Calculated properties

ordered Ga0.5Al0.5N (#156), (11-20) in-plane biaxial strain of -0.75% / GGA-PBE / lowest zone-centre optic mode frequency (negative when imaginary) 181.4 cm⁻¹ / one-third of the trace of the high-frequency dielectric tensor 5.120 / static refractive index n(0) averaged over directions 2.263 [experiment: Ga0.5Al0.5N (alloy, P63mc): electronic permittivity = 4.4 (film, in the basal plane, infrared ellipsometry)]